Calculated properties

Calculations on hexagonal PdS (No. 194) with PET-MAD-S 1.6 (machine-learned potential) yield a lowest Γ-point phonon frequency excluding acoustic modes (imaginary reported as negative) of 87.47 cm-1.
With DFT-LDA, we obtain for tetragonal NaBrF (No. 139) (external pressure of 1.5 GPa) a calculated smallest direct gap of 0.822 eV.
Calculations on a two-dimensional (2D) nanosheet of TaMoSeTe3 (ΔL/L0 = +2% along the in-plane direction orthogonal to a shortest lattice vector, other dimensions clamped) with r2SCAN meta-GGA yield an electronic DOS in a window of about ±0.2 eV centered on the Fermi energy of 0.622 states/eV per atom, a strain energy of 3.503 meV/atom and an in-plane uniaxial stress (+ tensile, − compressive) of 1.588 N/m.
Calculations on hexagonal V6BiSb (No. 187) with PET-OMat-S (machine-learned potential) yield an atomic volume of 16 Å3/atom.
With GW (G0W0 from PBE), we obtain for CsInClBr (P4mm) a calculated smallest direct gap of 4.336 eV.
Calculations on orthorhombic Sn2CGe (No. 25) with rev-vdW-DF2 (remark: doubtful: it relaxed to a cell whose proportions differ from the given one's by over 8%) yield a formation energy from the elements of 0.6 eV per atom.
Calculations on trigonal In2GaAs2Sb (No. 164) with optB88-vdW yield an electronic DOS in a window of about ±0.2 eV centered on the Fermi energy of 0.511 states/eV per atom.
Calculations on cubic Cs2NaInF6 (No. 225) with DFT (PBE) yield an atomic volume of 19 Å3/atom. As measured, Cs2NaInF6 (Fm-3m) has a volume of 17.65 Å³/atom (diffraction).